First-principles data

monoclinic K<sub>4</sub>Ge(P<sub>2</sub>S<sub>6</sub>)<sub>2</sub> in C2/c by rev-vdW-DF2 → E<sub>f</sub> -0.7 eV atom⁻¹
trigonal BaCu<sub>2</sub>GeS<sub>4</sub> in P3<sub>1</sub>21 by HSE06+D3 → calculated energy band gap 2.6 eV; vs observed: band gap = 2.47 eV (powder)
orthorhombic thorium sesquisulfide (Th<sub>2</sub>S<sub>3</sub>) in Pnma by LAK → atomic volume 25 Å³/atom; vs observed: volume = 23.61 Å³/atom (diffraction)
cubic boron arsenide in F-43m by r2SCAN0 → calculated direct band gap 4.84 eV; vs observed: smallest direct gap = 4.12 eV (zinc blende, 300 K, spectroscopic ellipsometry)